DFT results

formula	symmetry	system	method	remark	result	lab value
boehmite (HAlO₂)	Cmc2₁, orthorhombic	-0.8% (010) biaxial strain	PBE+D3(BJ)	-	electron effective mass m* 0.43 mₑ	-
trigonal chromium dibromide (CrBr₂)	P3̄m1, trigonal	-	rev-vdW-DF2	-	V/N 25 Å3/atom	-
cubic MnCo₃ intermetallic	Pm3̄m, cubic	constrained to the MnZn₃ lattice	DFT-LDA	-	electronic DOS in a window of about ±0.2 eV centered on the Fermi energy 2.047 states/eV per atom; average vF 2.068 10⁵ m/s; electron spin polarization in an energy window around EF -9.54 %; largest atomic spin magnetic moment 2.377 μ_B	unstrained Co0.75Mn0.25 (alloy, Fm-3m): ordered moment = 0.6 μB (for Co, average moment)
AgCuAs2S2	Pmn21	-3% biaxial strain in the (010) plane	GGA-PBE	-	lattice parameter along the a axis 3.776 Å; b-axis lattice constant 12.19 Å; lattice parameter c 5.534 Å; theoretical density 5.023 g/cc; mean nearest-neighbour distance 2.319 Å; min. Cu–1NN distance 2.296 Å	-
hexagonal tungsten rhenium selenide WReSe₄	P6̄m2, hexagonal	-	DFT-LDA	-	electronic DOS in a window of about ±0.2 eV centered on the Fermi energy 0.588 states/eV per atom; largest atomic spin magnetic moment 0.000 μ_B	-
tetragonal aluminium tantalate (AlTaO₄)	P4̄m2, tetragonal	-	DFT-LDA	-	V/N 10 Å3/atom	AlTaO4 (C2/m): volume = 11.73 Å³/atom (diffraction)
hexagonal ordered W₀.₂₅Mo₀.₇₅Se₂	P6̄m2, hexagonal	uniaxial strain ε = -0.5% along [11̄00]	HSE06@PBE	-	calculated VBM–CBM gap 1.2 eV	-
trigonal Ge1 O8 Si1 Zn4	P3m1, trigonal	-	GGA-PBE	-	enthalpy of formation -1.6 eV atom⁻¹	-
rutile germania	-	-0.5% (001) biaxial strain	GW (G₀W₀@PBE)	-	calculated VBM–CBM gap 3.7 eV	unstrained GeO2 (rutile, P42/mnm): band gap = 4.68 eV
tetragonal lithium hexafluoroplatinate(IV) (Li₂PtF₆)	P4₂/mnm, tetragonal	+1% (001) biaxial strain	GGA-PBEsol	doubtful	electron effective mass m* 2.23 mₑ	-
MoCoNi2	F-43m	-	GGA-PBEsol	-	theoretical density 9.808 g/cc; mean nearest-neighbour distance 2.465 Å; lattice parameter along the a axis 5.692 Å; mean Mo-site bond distance (CN = 8) 2.465 Å	-
monoclinic strontium cobalt tantalum oxide Sr₃CoTa₂O₉	C2, monoclinic	-	r2SCAN meta-GGA	-	largest atomic spin magnetic moment 2.690 μ_B	-
Ba3ScNiO6	R-3c	-	PBE+U	-	lattice parameter along the a axis 10.27 Å; lattice parameter c 11.20 Å	-
tetragonal Ge1 Hf1 O8 Si2	I4̄m2, tetragonal	constrained to the HfZrSi₂O₈ lattice	GGA-PBE	-	mean nearest-neighbour distance 1.739 Å; mean Ge-site bond distance (CN = 8) 2.185 Å	-
rhombohedral lead silver antimonide PbAg₄Sb₂	R3̄m, rhombohedral	constrained to the NaAg₄Sb₂ lattice	vdW-DF-C09	-	calculated VBM–CBM gap 0.0 eV	-
tetragonal RuCo₂Pd intermetallic	P4/mmm, tetragonal	-	GGA-PBE	doubtful	net magnetic moment μ 0.0 μB/atom	-
ilmenite-type ZnSnO3	R-3	+1.5% biaxial strain in the (0001) plane	HSE06@PBE	-	calculated Eg^dir 3.203 eV	unstrained ZnSnO3 (R-3): band gap = 3.7 eV (powder, optical absorption)
hexagonal C2 Si1 W1	P6₃mc, hexagonal	-	AM05+SOC	doubtful: it includes the strain energy of another functional's geometry	enthalpy of formation 0.4 eV atom⁻¹	-
monoclinic hafnium zirconium titanium sulfide HfZrTi₂S₈	P2/m, monoclinic	-	r2SCAN+D3(BJ)	-	enthalpy of formation -1.7 eV atom⁻¹	-
InGe	F-43m	at 4 GPa	MACE-MPA-0 (machine-learned potential)	-	Hill-averaged shear modulus GH 6.78 GPa; Young's modulus E in the Hill approximation 19.52 GPa; second-order elastic constant C11 55.19 GPa; second-order elastic constant C12 52.55 GPa; second-order elastic constant C44 16.81 GPa	-
lead(II) selenide (PbSe)	-	freestanding sheet	PW91	-	E_vac − E_VBM 4.6 eV	-
L10 FeNi	P4/mmm, tetragonal	uniaxial strain ε = -3% along [110]	EAM (force field)	without LO-TO splitting	maximum zone-center phonon frequency (no LO-TO splitting) 493 cm-1	-
CoPt2PdSi4	Pm	-	GGA-PBE	-	V/N 14 Å3/atom	-
hcp yttrium	P6₃/mmc, hexagonal	under 6 GPa	GGA-PBE	-	electronic DOS in a window of about ±0.2 eV centered on the Fermi energy 1.866 states/eV per atom	-
cubic Li₂AgAl intermetallic	F4̄3m, cubic	constrained to the Li₂AgIn lattice	PET-OMAD-S (machine-learned potential)	-	bulk modulus K 31 GPa	-
trigonal Au2 Ge1 In1 La2	P3m1, trigonal	uniaxial strain ε = +3% along [11̄00]	r2SCAN meta-GGA	-	electronic DOS in a window of about ±0.2 eV centered on the Fermi energy 0.549 states/eV per atom; energy difference ΔE with respect to the unstrained lattice 4.309 meV per atom; uniaxial stress (+ tensile, − compressive) 1.753 GPa	-
VN	P63/mmc	-1% biaxial strain in the (0001) plane	r2SCAN meta-GGA	without LO-TO splitting	maximum zone-center phonon frequency (no LO-TO splitting) 609 cm-1	-
dhcp Al	P63/mmc	-	GGA-PBE	-	lowest optical phonon frequency at Γ (imaginary shown as negative) 79.05 cm-1	-
monoclinic lead bismuth oxide Pb₂Bi₂O₅	P2₁/c, monoclinic	-	MACE-MPA-0 (machine-learned potential)	-	enthalpy of formation -1.2 eV atom⁻¹	-
tetragonal sodium lanthanum vanadium oxide NaLaVO₄	P4/nmm, tetragonal	-	r2SCAN meta-GGA	-	net magnetic moment μ 0.0 μB/atom	-
rhombohedral bismuth iron aluminum oxide BiFeAl₂O₆	R3, rhombohedral	-	PET-OMat-S (machine-learned potential)	not the ground state	V/N 11 Å3/atom	-
rhombohedral ordered Sn₀.₅Ge₀.₅Se	R3̄m, rhombohedral	+3% (112̄0) biaxial strain	GGA-PBE	-	energy difference ΔE with respect to the unstrained lattice 14.07 meV per atom; avg. in-plane stress (+ = tension) 2.939 GPa	-